{"formula": "β-cristobalite SiO2", "sg": "I-42d", "case": "P = 5 GPa", "xc": "non-SCC DFTB (tight binding)", "volume [Å³ per atom]": 11.5, "experiment": "SiO2 (P3221) at ambient pressure: volume = 12.56 Å³/atom (diffraction)"}
{"formula": "HfO2", "sg": "P4_2/nmc", "case": "-1% isotropic strain within the (110) plane", "xc": "MACE-MPA-0 (machine-learned potential)", "volume [Å³ per atom]": 11.1, "experiment": "unstrained HfO2 (P21/c): volume = 11.53 Å³/atom (diffraction)"}
{"formula": "Al2GaScO6", "sg": "Cm", "case": "constrained to the GdGaAl2O6 lattice", "xc": "PBEsol", "average nearest-neighbor distance [Å]": 1.885, "average Sc-site bond length (4 nearest neighbors) [Å]": 2.006}
{"formula": "ZnPbSeTe", "sg": "R3m", "xc": "PBEsol", "frequency of the lowest Γ-point optical mode (negative values denote imaginary frequencies) [1/cm]": 22.96}
{"formula": "Pb2SeTe", "sg": "R-3m", "xc": "PBE", "lattice parameter a [Å]": 4.511, "c-axis lattice parameter [Å]": 22.10, "ρ_calc [g/cm³]": 7.945, "average nearest-neighbor distance [Å]": 3.157}
{"formula": "WVS4", "sg": "P-6m2", "case": "P = 1 GPa", "xc": "PBE+D3(BJ)", "D(E) averaged from about 0.2 eV below to about 0.2 eV above EF [states/eV per atom]": 0.310, "spin polarization near the Fermi level [%]": -37.99, "highest spin moment of any atom [μ_B]": 0.662}
{"formula": "Ni2PdCo", "sg": "I-4m2", "xc": "PET-OMat-S (machine-learned potential)", "frequency of the lowest Γ-point optical mode (negative values denote imaginary frequencies) [1/cm]": 155.9}
{"formula": "marcasite-type FeSe2", "case": "+2% equibiaxial strain in (010), other strain components zero", "xc": "GW (G0W0 from PBE)", "calculated bandgap [eV]": 0.48, "experiment": "unstrained FeSe2 (orthorhombic, Pnnm): band gap = 1.0 eV"}
{"formula": "ordered Ge0.25Si0.75O2", "sg": "Cmmm", "case": "+3% isotropic strain within the (001) plane", "xc": "PBEsol", "remark": "doubtful", "strain energy per atom [meV per atom]": 18.57}
{"formula": "ordered K0.5Li0.5TaO3", "sg": "R3", "case": "+0.75% isotropic strain within the (0001) plane", "xc": "HSE06", "calculated minimum direct band gap [eV]": 4.224}
{"formula": "ordered Ge0.1Si0.9", "sg": "R3m", "case": "ε = +2% along [1-100], all other strain components zero", "xc": "GFN1-xTB (tight binding)", "electron effective mass m* [m_e]": 0.34}
{"formula": "InLiO2", "sg": "Cmmm", "xc": "PBE", "electron effective mass m* [m_e]": 0.29}